DFT results

compound  space group  system  observed  theory  remark  calculated band gap [eV]
Cs<sub>2</sub>CaCl<sub>2</sub>I<sub>2</sub>  I4/mmm  -  -  HSE03  -  5.15
CrPtNi<sub>3</sub>  C2/m  (100) surface plane, t<sub>film</sub> = 19.0 Å  -  HISS  -  0.00
ZrTaAlC  P63mc  (10-10) surface, 8.2 Å film  -  PBEsol  -  0.00
YInI6  C2  sheet, 2 layers  -  LDA  -  1.61
KCd2Zn2As3  R-3m  (11-20) surface, 4.2 Å film  -  HSE12  -  2.01
B2 YbIn  -  -  -  HSE03  -  0.00
TiNb5Ta2C6  Amm2  -  -  HSEsol  -  0.00
Li2TiN2  P-3m1  (11-20) surface, 6.1 Å film  -  HSE12s  -  2.81
Sc<sub>5</sub>S<sub>2</sub>  C2/c  -  -  HSE06  -  0.00
SrGeOSe2  P212121  (100) surface, 4.6 Å film  bulk SrGeOSe2 (P212121): band gap = 3.16 eV (UV-vis diffuse reflectance)  HSE06  -  3.39
IrPTe  Pmn2<sub>1</sub>  -  -  HSE06  -  0.96
BaSr2Sc2O6  I4/mmm  (101) surface, 8.0 Å film  -  HSE06  -  4.06
Hf<sub>3</sub>Nb<sub>2</sub>C<sub>3</sub>N<sub>2</sub>  -  thin (110)-oriented layer, ≈9-Å-thick layer with the outermost C substituted by Ge, indices in the ordered crystal's lattice basis  -  r²SCAN  -  0.00
Hf2SeTe3  Pm  sheet, 2 layers  -  HSE06+D3(BJ)  doubtful  0.27
W2PtPd3  Pmm2  (110) surface, 6.8 Å film  -  r²SCAN  -  0.00
Ta5Mo  Cmmm  (010) surface, 20.8 Å film  -  HISS  -  0.00